Calculated properties

Bi₂NaO₆Sc (space group No. 146), +3% isotropic strain within the (0001) plane; r2SCAN+D3(BJ); V/N 14.2 Å³ per atom
VRu2 (space group Immm), -1.6% biaxial strain in the (100) plane; WC; density of states N(E) averaged over approximately E_F ± 0.2 eV 1.416 states/eV per atom; average Fermi velocity 3.297 10⁵ m/s
AgPd₁₀Zn (space group No. 12); r2SCAN+SOC; density of states N(E) averaged over approximately E_F ± 0.4 eV 1.199 states/eV per atom
GaMgPt₂ (space group No. 123); r2SCAN; E_form -0.82 eV per atom
Cd₃Hg₅S₆Se₂ (space group No. 156); HSE06; electron effective mass 0.07 m_0
LiNa₂S₂Se₂V (space group No. 3); r2SCAN; electron effective mass 2.36 m_0
HgTe₂Zn (space group No. 122), under 4.5 GPa pressure; LDA; lowest zone-center optical phonon frequency (negative if imaginary) 15.41 cm^-1
Mg₃O₄Zn (space group No. 47), under uniaxial strain of -1% in the [010] direction; PBEsol; V/N 9.4 Å³ per atom
Zr4SiC2Sb (space group P-6m2); PBEsol; V/N 16.6 Å³ per atom
Ir₄NbV₃ (space group No. 139); SevenNet-0 (machine-learned potential); shear modulus (VRH average) 44.37 GPa; Hill Young's modulus E_H 126.2 GPa; elastic constant C11 316.8 GPa; elastic constant C12 226.0 GPa; elastic constant C13 259.9 GPa; elastic constant C33 326.9 GPa
MoRh (space group No. 11); PBEsol (remark: doubtful: it relaxed to a cell whose proportions differ from the given one's by over 8%); E_form -0.22 eV per atom
CO₃Sr (space group No. 160), under uniaxial strain of +1% in the [1-100] direction; HSE12s (remark: without LO-TO splitting); highest-frequency Γ mode without LO–TO splitting 1525 cm^-1 [experimental value: unstrained CO3Sr (Pnma): highest zone-centre phonon 1546 cm⁻¹ (298 K, Raman spectroscopy)]
Ba₂Ga (space group No. 139); PBEsol; ab-plane ρ × λ 17.22 10⁻¹⁶ Ω m²; c-axis resistivity scaling figure of merit (ρ_0λ) 50.31 10⁻¹⁶ Ω m²; isotropic Poisson ratio (VRH) 0.214; polycrystalline longitudinal sound velocity 2.592 km/s; polycrystalline transverse sound velocity 1.564 km/s; Θ_D (elastic) 150.3 K
Br₅GaNa₄ (space group No. 87); PBEsol; hole effective mass (harmonic mean over directions) 0.575 m_0; shear modulus (VRH average) 11.05 GPa; Hill Young's modulus E_H 28.39 GPa; isotropic Poisson ratio (VRH) 0.285; polycrystalline longitudinal sound velocity 3.249 km/s
I₄KRb₃ (space group No. 65), under biaxial strain of -3% in the (001) plane, other dimensions fixed; r2SCAN; calculated minimum direct band gap 4.577 eV
CsN₂V (space group No. 227); rev-vdW-DF2; maximum zone-centre vibrational frequency of the computational cell 1006 cm^-1